{"formula": "anatase-type ZrO2", "xc": "PBEsol", "calculated smallest direct gap [eV]": 4.103, "experiment": "ZrO2 (monoclinic, P21/c): smallest direct gap 5.3 eV (electron energy loss spectroscopy)"}
{"formula": "Ta2YTiO8", "sg": "C2", "xc": "PBE", "net moment [μB per atom]": 0.08}
{"formula": "InGa3N4", "sg": "R3m", "xc": "LDA", "hole mass (harmonic mean over directions) [m_e]": 0.249}
{"formula": "B2NP", "sg": "Pmm2", "case": "at 1.5 gigapascals", "xc": "PBE+D3(BJ)", "longest distance from B to its first shell of neighbours [Å]": 1.548, "change in volume [%]": -4.212}